First-principles data

1. Ga6AlSb7 in R3m: PBE formation energy -0.16 eV/atom
2. TaSe2, sheet: PBEsol formation energy -0.81 eV/atom
3. WMoS2Se2 in Pm: r2SCAN+D3(BJ) (remark: doubtful: it includes the strain energy of another functional's geometry) formation energy -0.85 eV/atom
4. InGa5PAs5 in Cm: PBE formation energy -0.31 eV/atom
5. GeTiCSn in Pmm2: PBEsol (remark: doubtful: it includes the strain energy of another functional's geometry) formation energy 0.38 eV/atom
6. Sc4InN5 in R-3m: LDA formation energy -1.84 eV/atom
7. AgBiO2 in C2/m: PBE+D3(BJ) (remark: doubtful: it includes the strain energy of another functional's geometry) formation energy -0.75 eV/atom
8. TiSn2Se6 in C2/m: LAK (remark: doubtful: it includes the strain energy of another functional's geometry) formation energy -0.55 eV/atom
9. Si3C2Ge in Cm: MACE-MPA-0 (machine-learned potential) (remark: doubtful: it relaxed to a cell whose proportions differ from the given one's by over 8%) formation energy 0.08 eV/atom
10. Ni3Cu4 in I4/mmm: vdW-DF-C09 (remark: doubtful: it includes the strain energy of another functional's geometry) formation energy 0.02 eV/atom
11. Fe4C in Pm-3m: PW91 (remark: doubtful: it includes the strain energy of another functional's geometry) formation energy 0.21 eV/atom
12. Fe2Co7Pd in P3m1: PET-OMat-S (machine-learned potential) formation energy 0.07 eV/atom
13. lithium hydroxide (LiOH) in Cmcm: PBE+D3(BJ) formation energy -1.55 eV/atom; vs experimental value: LiOH (tetragonal, P4/nmm): formation enthalpy = -484.9 kJ/mol (298 K)
14. FeMn2CSn in P4/mmm: revPBE (remark: doubtful: it includes the strain energy of another functional's geometry) formation energy 0.05 eV/atom
15. Ag2CO3 in C2/m: PBE+D3 (remark: doubtful: it relaxed to a cell whose proportions differ from the given one's by over 8%) formation energy -0.70 eV/atom; vs experimental value: Ag2CO3 (P21/m): formation enthalpy = -0.8731 eV/atom (298 K)
16. Cd4Zn2S3Se3 in P3m1: rSCAN (remark: doubtful: it includes the strain energy of another functional's geometry) formation energy -0.77 eV/atom
17. Co2SeS in P-6m2: PBE formation energy -0.18 eV/atom
18. Zr2N2O in C2/m: PBE (remark: doubtful: it includes the strain energy of another functional's geometry) formation energy -2.26 eV/atom
19. AlP3N4 in Imm2: r2SCAN (remark: doubtful: it includes the strain energy of another functional's geometry) formation energy 0.04 eV/atom
20. AlGa2SbAs2 in P3m1: PET-MAD-S 1.6 (machine-learned potential) formation energy -0.39 eV/atom
21. Si2GeO6 in C2: PBE formation energy -2.35 eV/atom
22. La2AgGaSb4 in P-4m2: PBE formation energy -0.66 eV/atom
23. InI in Fm-3m: PBE formation energy -0.58 eV/atom; vs experimental value: InI (Cmcm): formation enthalpy = -116.3 kJ/mol, or -0.6027 eV/atom (298 K)
24. A15 niobium-tin: vdW-DF-cx (remark: doubtful: it includes the strain energy of another functional's geometry) formation energy -0.17 eV/atom; vs experimental value: NbSn0.3333 (alloy, Pm-3n): formation enthalpy = -21.59 kJ/mol, or -0.1678 eV/atom (298 K, Knudsen effusion mass spectrometry at high temperature)
25. stishovite (SiO2) in P42/mnm: LDA (remark: doubtful: it includes the strain energy of another functional's geometry) formation energy -3.05 eV/atom; vs experimental value: formation enthalpy = -874.4 kJ/mol (stishovite, 298 K)
26. Cr2AlNbSe6 in R3: LAK (remark: doubtful: it includes the strain energy of another functional's geometry) formation energy -0.70 eV/atom
27. PbCaZr2O6 in P4/mmm: PBEsol formation energy -2.88 eV/atom
28. Hf2ZrSe6 in Immm: MACE-MPA-0 (machine-learned potential) (remark: doubtful: it relaxed to a cell whose proportions differ from the given one's by over 8%) formation energy -1.01 eV/atom
29. Al6N5P in Cm: PET-OMat-S (machine-learned potential) formation energy -1.17 eV/atom
30. ZrNbNi2Si4 in Pmmm: PBE (remark: doubtful: it includes the strain energy of another functional's geometry) formation energy -0.23 eV/atom
31. Mg4SnSiO8 in C2/m: PBEsol (remark: doubtful: it includes the strain energy of another functional's geometry) formation energy -2.51 eV/atom
32. Ba3Mg2Hf3Bi10 in Amm2: PET-OMat-S (machine-learned potential) formation energy -0.21 eV/atom